PET-MAD-S 1.6 (machine-learned potential) gives V₄SnB₂Se in P-6m2 a wavenumber of the lowest-lying optical phonon at the Brillouin zone centre (negative if imaginary) of 94.16 cm-1.
PBEsol gives BaCa₂LaIr in P4/mmm a wavenumber of the lowest-lying optical phonon at the Brillouin zone centre (negative if imaginary) of 41.41 cm-1.
PBEsol gives AlGaSb2O8 in P2 a mean clamped-ion dielectric constant of 4.456 and a polarization-averaged long-wavelength refractive index of 2.111.
r2SCAN gives RbSc2Cl7 in Cmmm (+1.5% biaxial strain in the (001) plane) a wavenumber of the lowest-lying optical phonon at the Brillouin zone centre (negative if imaginary) of 42.36 cm-1, a mean clamped-ion dielectric constant of 3.413 and a polarization-averaged long-wavelength refractive index of 1.847.
HSE06 predicts that TiTaW₂ in F-43m has an average volume per atom of 16.3 Å^3/atom.
r2SCAN predicts that GeN2 in Pa-3 (on the lattice of SiN2) (remark: without LO-TO splitting) has a highest phonon wavenumber at q = 0 (without LO–TO splitting) of 1169 cm-1.
HSE06 gives Na₂WOCl₅ in I4mm a ΔHf of -1.43 eV per atom.
SevenNet-l3i5 (machine-learned potential) gives TlAlMo₂O₈ in P-3m1 an average volume per atom of 17.7 Å^3/atom.
PBEsol predicts that Si₂CGe in I-42d has an average volume per atom of 14.8 Å^3/atom.
r2SCAN gives Ba₂PbF₆ in Immm ((010) in-plane biaxial strain of +0.8%) a theoretical energy band gap of 5.33 eV.
PBEsol+DMFT predicts that Zr₃NiO in Cmcm (ε_biax = +2% in the (001) plane, all other strains zero) has a largest persistent d-electron local moment in the paramagnet of 0.039 μ_B, a maximum instantaneous local moment of a d shell of 1.062 μ_B and a m*/m_band of 1.062.
PBEsol predicts that ordered In₀.₅Ga₀.₅P in P3m1 (under an applied pressure of 0.5 GPa) has an average volume per atom of 22.5 Å^3/atom.
SevenNet-0 (machine-learned potential) predicts that Hf₂RhAu₃ in P4mm (uniaxial strain ∥ [110]: -1%) has an average volume per atom of 18.1 Å^3/atom.
LDA predicts that TaNi₂In in Fm-3m has an elastic stiffness coefficient c44 of 103.0 GPa, a Poisson's ratio νH in the Hill approximation of 0.366, an aggregate compressional wave velocity VP of 4.880 km s⁻¹, a polycrystalline transverse sound velocity of 2.246 km s⁻¹ and a Debye temperature derived from elastic moduli of 314.5 K.
r2SCAN predicts that Ti₄V₂CN₅ in P3m1 has a bulk resistivity at room temperature of 97.8 μΩ·cm.
r2SCAN gives ZnSnO₃ in C2/m a theoretical direct band gap of 1.552 eV. In the lab, ZnSnO3 (R-3) shows a band gap of 3.7 eV (powder, optical absorption).
HSE06 gives ZrRuN in P4/nmm a DOS within ~0.2 eV of EF of 0.360 states/eV per atom, a Voigt–Reuss–Hill shear modulus of 166.4 GPa, a Young's modulus E in the Hill approximation of 414.4 GPa, an elastic stiffness coefficient c11 of 515.1 GPa, an elastic stiffness coefficient c12 of 192.5 GPa and an elastic stiffness coefficient c13 of 140.6 GPa.
PET-OMat-S (machine-learned potential) predicts that austenite Mn₂NiGa (remark: without LO-TO splitting) has a highest phonon wavenumber at q = 0 (without LO–TO splitting) of 251 cm-1.
PET-OMat-S (machine-learned potential) gives NaSbSe₂ in R-3m a wavenumber of the lowest-lying optical phonon at the Brillouin zone centre (negative if imaginary) of 60.43 cm-1.
WC predicts that TaNb₂W₃C₃ in P3m1 has a DOS within ~0.2 eV of EF of 0.357 states/eV per atom.
r2SCAN gives ordered Ba₀.₅Sr₀.₅SeO₃ in R-3 (under uniaxial strain of +1.5% in the [1-100] direction, other dimensions fixed) (remark: without LO-TO splitting) a highest phonon wavenumber at q = 0 (without LO–TO splitting) of 790 cm-1.
r2SCAN predicts that LaLuNb2O8 in Cm has a mean nearest-neighbour (NN) distance of lanthanum for a coordination number of 9 of 2.618 angstrom and a mean nearest-neighbour (NN) distance of lutetium for a coordination number of 9 of 2.564 angstrom.
r2SCAN predicts that LaCuAl₂Ga in I4mm (ε_biax = +3% in the (001) plane, all other strains zero) has a DOS within ~0.2 eV of EF of 0.291 states/eV per atom, a strain energy of 19.72 meV atom⁻¹ and a direction-averaged in-plane stress σip (positive for tension) of 5.123 GPa.
DSH gives Ba₄N₂HI in R-3m a theoretical energy band gap of 2.76 eV.